DFT results

Compound & Space group & Case & Functional & Remark & Theoretical band-gap energy [eV] & observed \\
\hline
ordered Hf0.25Zr0.75Se2 & P4/mmm, no. 123 & - & PBEsol & - & 0.0 & - \\
Ca3AsPO8 & R3m & +1% uniaxial strain along [11-20] & HSE06@PBE & - & 6.4 & - \\
cubic perovskite PTO & - & - & GW (G₀W₀@PBE) & - & 2.8 & - \\
AlLa2O6Y & R-3, no. 148 & on the lattice of La2ScAlO6 & r2SCAN+rVV10 & - & 5.1 & - \\
CoPt7Ni6 & C2/m & +0.5% uniaxial strain along [001] & LDA & - & 0.0 & - \\
Si4Ta3V & Pmm2, no. 25 & - & rev-vdW-DF2 & - & 0.0 & - \\
HgO3Si & R32, no. 155 & - & PBE & doubtful: the gap is so narrow that the bands may be crossed or inverted & 0.1 & - \\
NbMoTe4 & - & sheet, -0.5% biaxial strain in its plane & r2SCAN & - & 0.0 & - \\
InGa5P3As3 & Pm & - & PBE0@PBE & - & 2.2 & - \\
NaLiBa2As2 & P-62m & - & r2SCAN & - & 1.1 & - \\
ordered GaP0.5As0.5 & P3m1, no. 156 & - & LDA & - & 0.5 & GaP0.5As0.5 (alloy, F-43m): band gap = 2.0 eV (300 K) \\
As2O7Pb2 & Fd-3m, no. 227 & - & AM05 & - & 0.0 & - \\
β-quartz germania & - & at 12 GPa & PBEsol & doubtful & 3.4 & GeO2 (rutile, P42/mnm) at ambient pressure: band gap = 4.68 eV (10 K, optical absorption) \\
CaCuP & P6_3/mmc, no. 194 & -1.5% uniaxial strain along [0001] & r2SCAN & doubtful: the gap is so narrow that the bands may be crossed or inverted & 0.1 & CaCuP (hexagonal, planar Cu-P sheets, P63/mmc): band gap = 0.9 eV (film, optical transmission and reflection) \\
cubic KTO & - & started as P4/mbm & r2SCAN+rVV10 & - & 2.6 & band gap = 3.5 eV (perovskite) \\
ordered Ag2Se0.5Te0.5 & Pc, no. 7 & at 0.5 GPa & PBEsol & doubtful: the gap is so narrow that the bands may be crossed or inverted & 0.1 & - \\
hexagonal tungsten disilicide & P6_222, no. 180 & +0.8% biaxial strain in the (0001) plane & r2SCAN & doubtful: so small a gap may close between the k-points & 0.1 & WSi2 (hexagonal, P6222): band gap = 0.4 eV (film, from temperature dependence of resistivity, resistivity versus temperature) \\
OSiTe3 & Cm, no. 8 & - & PBE & - & 0.0 & - \\
CdH2Li & P4/mmm, no. 123 & at 10 GPa & LDA & - & 0.0 & - \\
P2S2Se & - & sheet & HSE06 & - & 3.2 & - \\
manganese(III) chloride & P3_212, no. 153 & - & rVV10 & not the ground state & 0.3 & - \\
ordered W0.75Mo0.25S2 & P-6m2, no. 187 & - & GFN1-xTB (tight binding) & - & 0.8 & W0.75Mo0.25S2 (alloy, P63/mmc): optical gap = 1.9 eV (1 layer, reflectance contrast at room temperature) \\
In2N7Sc5 & I4/mmm, no. 139 & at 3 GPa & PBEsol & doubtful: the gap is so narrow that the bands may be crossed or inverted & 0.1 & - \\
ordered Mg0.25Zn0.75O & Cm, no. 8 & +1% uniaxial strain along [001] & PBE & - & 1.4 & Mg0.25Zn0.75O (alloy, P63mc): band gap = 3.83 eV (film, optical absorption) \\